Computed values

crystal, symmetry, functional, result, observed
orthorhombic perovskite HfO₃Sr, Pnma, r2SCAN0, calculated Eg (direct) 7.03 eV; density ρ 7.73 g/cm³; formation energy ΔEcp relative to the most competing phases -50 meV/atom, "density = 7.6 g/cm³ (orthorhombic perovskite); HfO3Sr (Pnma): band gap = 6.1 eV (film, spectroscopic ellipsometry)"
Na2Ge2O5, P21/c, HSEsol, calculated Eg (direct) 4.99 eV; calculated band gap including spin-orbit coupling 4.99 eV; density ρ 3.58 g/cm³, -
AgRbTe, Pmma, HSE06, calculated Eg (direct) 2.02 eV; calculated band gap including spin-orbit coupling 1.97 eV, -
Zn2BeO3, Imm2, HSE06, calculated Eg (direct) 3.56 eV, -
Bi₄Cl₃NbO₇, Cm, HSE06, calculated Eg (direct) 3.44 eV; calculated band gap including spin-orbit coupling 1.89 eV, -
Ca₃Ga₂O₁₂Te₂, P1, HSE06, calculated Eg (direct) 3.45 eV, -
S₅Sc₃Tl, P2₁/m, HSE06, calculated Eg (direct) 2.16 eV; calculated band gap including spin-orbit coupling 2.10 eV, -
PtRb₂Se₂, Immm, HSE06, calculated Eg (direct) 2.69 eV; calculated band gap including spin-orbit coupling 2.06 eV, -